DFT results

AM05 predicts that FeCo2Pt intermetallic (space group Pmmm, orthorhombic) has a density of states within about 0.2 eV of the Fermi energy of 1.077 states/eV per atom, a mean Fermi speed of 2.805 10⁵ m/s, a spin polarization near the Fermi level of -42.86 % and a highest spin magnetic moment among all atomic sites of 2.604 Bohr magnetons.

LDA predicts that Mn2ZnTe3 (space group P-3m1) (-1.5% uniaxial strain along [0001], other dimensions held) has a density of states within about 0.2 eV of the Fermi energy of 0.712 states/eV per atom, a spin polarization near the Fermi level of -35.65 %, a highest spin magnetic moment among all atomic sites of 3.367 Bohr magnetons, a strain energy E_s of 1.334 meV per atom and a σ_uniaxial (tensile > 0) of -1.379 GPa.

PBE predicts that nickel vanadium arsenide (NiVAs2) (space group Pmn21, orthorhombic) (+1.6% uniaxial deformation along [100]) has a density of states within about 0.2 eV of the Fermi energy of 0.496 states/eV per atom, a spin polarization near the Fermi level of -51.24 % and a highest spin magnetic moment among all atomic sites of 1.032 Bohr magnetons.

r2SCAN gives WNb3 intermetallic (space group P4/mmm, tetragonal) ((100) biaxial strain, ε = +1.6%) a density of states within about 0.2 eV of the Fermi energy of 1.057 states/eV per atom, a strain energy E_s of 2.992 meV per atom and an average in-plane stress (tensile positive) of 2.044 GPa.

BLYP predicts that TaWSi4 (space group C2/m) has a density of states within about 0.2 eV of the Fermi energy of 0.245 states/eV per atom.

RPBE predicts that Cu6GaBi (space group P-6m2) (-0.5% biaxial strain in the (0001) plane) has a density of states within about 0.2 eV of the Fermi energy of 0.309 states/eV per atom.

PBE+D3(BJ) predicts that vanadium(IV) selenide (space group P-3m1, trigonal) (remark: not the ground state) has a density of states within about 0.2 eV of the Fermi energy of 0.646 states/eV per atom, a mean Fermi speed of 3.336 10⁵ m/s, a spin polarization near the Fermi level of 0.26 %, a VRH shear modulus G of 34.73 GPa, an aggregate Young's modulus Y (VRH) of 81.12 GPa and an elastic stiffness constant C11 of 132.7 GPa.

LAK predicts that NdCd (space group Pm-3m) (-1% biaxial strain in the (110) plane) has a density of states within about 0.2 eV of the Fermi energy of 2.716 states/eV per atom, a mean Fermi speed of 1.547 10⁵ m/s, a spin polarization near the Fermi level of 76.62 %, a highest spin magnetic moment among all atomic sites of 3.317 Bohr magnetons, a strain energy E_s of -4.310 meV per atom and an average in-plane stress (tensile positive) of -0.674 GPa.

LDA gives CuSnO2 (space group P4/nmm) a density of states within about 0.2 eV of the Fermi energy of 0.390 states/eV per atom.

AM05 gives BaHfH6 (space group R-3m) a density of states within about 0.2 eV of the Fermi energy of 0.084 states/eV per atom.

PBEsol predicts that a 2D sheet of HfSTe (both in-plane lattice constants changed by -0.5%) has a density of states within about 0.2 eV of the Fermi energy of 0.248 states/eV per atom, a strain energy E_s of 0.691 meV per atom and an avg. in-plane σ_2D (tension > 0) of -0.381 N/m.

r2SCAN gives tungsten molybdenum nitride (WMoN2) (space group P-3m1, trigonal) ((0001) biaxial strain, ε = +2.4%) a density of states within about 0.2 eV of the Fermi energy of 0.425 states/eV per atom and a mean Fermi speed of 7.408 10⁵ m/s.

PBEsol predicts that barium zirconium oxide (BaZrO2) (space group R3m, rhombohedral) (-3% strain along [0001], no Poisson relaxation) (remark: doubtful) has a density of states within about 0.2 eV of the Fermi energy of 0.336 states/eV per atom.

TPSS predicts that hcp ruthenium metal has a density of states within about 0.2 eV of the Fermi energy of 0.792 states/eV per atom and a mean Fermi speed of 6.840 10⁵ m/s.

PBEsol gives Fe5Co2PtNi2 intermetallic (space group P4/mmm, tetragonal) a density of states within about 0.2 eV of the Fermi energy of 1.126 states/eV per atom, a spin polarization near the Fermi level of -72.65 % and a highest spin magnetic moment among all atomic sites of 2.788 Bohr magnetons.

PBE predicts that AgCu4NiSn2 intermetallic (space group Amm2, orthorhombic) (under biaxial strain of +1% in the (100) plane, other dimensions fixed) has a density of states within about 0.2 eV of the Fermi energy of 0.393 states/eV per atom.

PBEsol predicts that FeB-type TiSi (space group Pnma) (+1.5% biaxial strain in the (010) plane) has a density of states within about 0.2 eV of the Fermi energy of 0.337 states/eV per atom, a strain energy E_s of 5.611 meV per atom and an average in-plane stress (tensile positive) of 4.086 GPa.

PBEsol gives Sc3TlB (space group Pm-3m) (at 6 GPa) a density of states within about 0.2 eV of the Fermi energy of 1.029 states/eV per atom.

revTPSS gives MnFeCo3Ni3 intermetallic (space group P-4m2, tetragonal) a density of states within about 0.2 eV of the Fermi energy of 0.956 states/eV per atom, a spin polarization near the Fermi level of -38.60 % and a highest spin magnetic moment among all atomic sites of 3.033 Bohr magnetons.

PBE predicts that calcium zirconium tin silicide (CaZrSn2Si2) (space group Imm2, orthorhombic) has a density of states within about 0.2 eV of the Fermi energy of 0.526 states/eV per atom.

rev-vdW-DF2 gives HgGeNP (space group P-6m2) (remark: doubtful: the k-mesh, or the interpolation on it, may be too coarse) a density of states within about 0.2 eV of the Fermi energy of 0.865 states/eV per atom and a mean Fermi speed of 3.173 10⁵ m/s.

PBE gives NiRhCo2 intermetallic (space group P3m1, trigonal) (fixed RuRhCo2 cell) a density of states within about 0.2 eV of the Fermi energy of 1.114 states/eV per atom, a mean Fermi speed of 2.866 10⁵ m/s, a spin polarization near the Fermi level of -46.43 % and a highest spin magnetic moment among all atomic sites of 1.812 Bohr magnetons.

LDA gives cadmium(II) oxide (space group Fm-3m, cubic) a density of states within about 0.2 eV of the Fermi energy of 0.049 states/eV per atom.

PBE gives antiperovskite MgCNi3 (at 3 gigapascals) a density of states within about 0.2 eV of the Fermi energy of 0.869 states/eV per atom, an intraband plasma frequency ω_p (isotropic average) of 3.321 eV and a directionally averaged resistivity–mean free path product of 11.32 10⁻¹⁶ Ω m². In experiments on MgCNi3 (Pm-3m) at ambient pressure, the plasma energy is 2.11 eV (polycrystal, 300 K, Drude-Lorentz fit to infrared conductivity).

LAK predicts that hafnium titanium nitride (HfTi2N3) (space group I4/mmm, tetragonal) has a density of states within about 0.2 eV of the Fermi energy of 0.376 states/eV per atom.

PBE predicts that chromium nickel oxide (Cr3NiO6) (space group R3, rhombohedral) (remark: not the ground state; doubtful) has a density of states within about 0.2 eV of the Fermi energy of 0.558 states/eV per atom and a spin polarization near the Fermi level of 99.42 %.

vdW-DF-cx gives Fe3Co2Ni intermetallic (space group P-3m1, trigonal) a density of states within about 0.2 eV of the Fermi energy of 1.245 states/eV per atom, a spin polarization near the Fermi level of -76.61 % and a highest spin magnetic moment among all atomic sites of 2.791 Bohr magnetons.

PBE gives platinum palladium nickel germanide (PtPdNi2Ge4) (space group Pm, monoclinic) (-3% strain along [001], no Poisson relaxation) a density of states within about 0.2 eV of the Fermi energy of 0.279 states/eV per atom, a strain energy E_s of 8.351 meV per atom and a σ_uniaxial (tensile > 0) of -5.856 GPa.

LDA gives LiAg2 intermetallic (space group P2/m, monoclinic) a density of states within about 0.2 eV of the Fermi energy of 0.249 states/eV per atom.

PBE predicts that molybdenum (space group Im-3m, cubic) has a density of states within about 0.2 eV of the Fermi energy of 0.635 states/eV per atom, a mean Fermi speed of 7.802 10⁵ m/s, a VRH shear modulus G of 120.0 GPa, an aggregate Young's modulus Y (VRH) of 311.8 GPa, an elastic stiffness constant C11 of 462.0 GPa and an elastic stiffness constant C12 of 158.0 GPa. In the lab, it shows a shear modulus of 116 GPa (bcc), a Young's modulus of 324 GPa (bcc), a C11 of 459 GPa (single crystal, 298 K) and a C12 of 176 GPa (bcc).

WC predicts that nickel monohydride (space group Fm-3m, cubic) (remark: doubtful) has a density of states within about 0.2 eV of the Fermi energy of 0.419 states/eV per atom.

PBE gives tantalum metal (space group Im-3m, cubic) ((001) biaxial strain, ε = +1%) a density of states within about 0.2 eV of the Fermi energy of 1.320 states/eV per atom and a mean Fermi speed of 6.031 10⁵ m/s.